{"compound": "tetragonal Pt₂Si", "system": "+1.2% biaxial strain in the (110) plane", "method": "vdW-DF", "V/N [Å³/atom]": 16.9, "expt.": "unstrained Pt2Si (I4/mmm): volume 15.49 Å³/atom (diffraction)"}
{"compound": "IrNiPt₂Si₄", "space_group": "Pm, no. 6", "method": "DFT (PBE)", "V/N [Å³/atom]": 14.4}